DFT-HSE06 predicts that CoNi₂AuIn₂ [P-4m2] (remark: not the ground state) has a net magnetic moment μ of 0.35 μ_B/atom.
DFT (LDA) gives L21 FeCo₂Ga a net magnetic moment μ of 1.21 μ_B/atom. Experimentally, it has a saturation moment per atom of 1.26 μB.
DFT-HSE06 predicts that BaDyO6I [P312] has a net magnetic moment μ of 0.56 μ_B/atom.
DFT-r2SCAN predicts that GdOH [R-3m] (+1.5% biaxial strain in the (0001) plane) has a net magnetic moment μ of 2.33 μ_B/atom.
optPBE-vdW gives GdPd₂Si₂ [I4/mmm] a net magnetic moment μ of 1.40 μ_B/atom.
MS0 predicts that Mn₂Mg₅Ga [Pbam] has a net magnetic moment μ of 0.95 μ_B/atom.
DFT-HSE06 gives UNiBi₂ [P4/nmm] (remark: not the ground state) a net magnetic moment μ of 0.58 μ_B/atom.
DFT-PBEsol gives Cr₈Co [I4/mmm] (+1.5% isotropic strain within the (001) plane) a net magnetic moment μ of 0.26 μ_B/atom.
HISS predicts that CrPt4Ni3 [I4/mmm] (-2.4% uniaxial strain along [001]) has a net magnetic moment μ of 0.97 μ_B/atom.
TPSS predicts that CrIr3 [Pm-3m] (+1.5% uniaxial strain along [111], other dimensions held) has a net magnetic moment μ of 0.30 μ_B/atom.
DFT-r2SCAN predicts that CrTi₅HfN₇ [R3m] has a net magnetic moment μ of 0.17 μ_B/atom.
PBEsol+SOC predicts that Fe₂ZnSi [P4/mmm] has a net magnetic moment μ of 0.34 μ_B/atom.
DFT-r2SCAN gives Ba3Tb2O5Cl2 [I4/mmm] (+2.4% biaxial strain in the (110) plane) a net magnetic moment μ of 1.00 μ_B/atom.
DFT-HSE06 gives InSnCrF₆ [P3] a net magnetic moment μ of 0.33 μ_B/atom.
TASK predicts that Fe₃SnCd₂ [P4/mmm] has a net magnetic moment μ of 1.34 μ_B/atom.
BLYP gives TaCo₂Al [Fm-3m] (+1% isotropic strain within the (001) plane) (remark: doubtful: the smearing may have much effect on the result) a net magnetic moment μ of 0.50 μ_B/atom. Experimentally, unstrained TaCo2Al (Fm-3m) has a saturation moment per atom of 0.375 μB.
DFT-r2SCAN predicts that Co₂Pd₂Cu₃ [Imm2] (-1% strain applied along the [100] axis) has a net magnetic moment μ of 0.64 μ_B/atom.
DFT (LDA) predicts that Fe₅Pb [Cmmm] has a net magnetic moment μ of 2.08 μ_B/atom.
DFT-PBEsol gives LuCo₂As₂ [I4/mmm] a net magnetic moment μ of 0.27 μ_B/atom.
DFT (LDA) predicts that CoV [Pm-3m] has a net magnetic moment μ of 0.81 μ_B/atom.
DFT-PBEsol predicts that CrNiF₆ [R-3] ((0001)-plane biaxial strain: -3%, cell clamped out of plane) has a net magnetic moment μ of 0.00 μ_B/atom.
r2SCAN+SOC predicts that Re₂Pt₂Se₅Te₃ [P3m1] has a net magnetic moment μ of 0.33 μ_B/atom.
DFT-r2SCAN gives NaAc₂FeSe₆ [Fm-3m] a net magnetic moment μ of 0.31 μ_B/atom.
DFT-PBEsol predicts that Mo2CrNiN [P4/mmm] (on the lattice of Mo2CrPtN) has a net magnetic moment μ of 0.12 μ_B/atom.